a tetragonal TiVO4(100) slab in No. 119 (5.6 Å thick layer) was studied in r²SCAN (remark: doubtful: it includes the strain energy of another functional's geometry), where its surface energy equals 0.65 J/m2.
Within PBE+D3(BJ), triclinic Sb3AsP4 in No. 1 is found to have a mean distance from Sb to its 3 nearest neighbours of 2.599 Å.
a rhombohedral ScCdInO4(11-20) slab in No. 160 (7.0 Å thick layer) was studied in PBE, where its mean distance to the nearest neighbour equals 2.089 Å, its distance between the film's outermost nuclei equals 5.793 Å and its shortest distance between two atoms equals 1.932 Å.
Within r²SCAN, aluminum incorporated on the mercury sublattice in triclinic Cd2HgZnSe4 in No. 1 (site fraction 1/4) (remark: doubtful: it includes the strain energy of another functional's geometry) is found to have a substitution energy of -0.80 eV.
a CuPt-ordered GaP0.5As0.5(11-20) slab in No. 160 (7.8 Å thick layer) was studied in HSE06@PBE, where its calculated band gap equals 1.68 eV. In experiments on bulk GaP0.5As0.5 (alloy, F-43m), the band gap is 2.0 eV (300 K).
A sheet of Sb6STe8 in C2/m (1 layer) was studied in PET-OMat-S+D3(BJ) (machine-learned potential), where its cleavage energy equals 0.38 J/m2.
a body-centered cubic molybdenum(110) slab (20.1 Å thick layer) was studied in PBE, where its mean distance to the nearest neighbour equals 2.699 Å, its distance between the film's outermost nuclei equals 17.71 Å and its shortest distance between two atoms equals 2.652 Å.
a dhcp aluminum(10-10) slab (7.4 Å thick layer) was studied in PBE (remark: doubtful), where its density of states within about 0.2 eV of the Fermi level equals 0.496 states/eV per atom.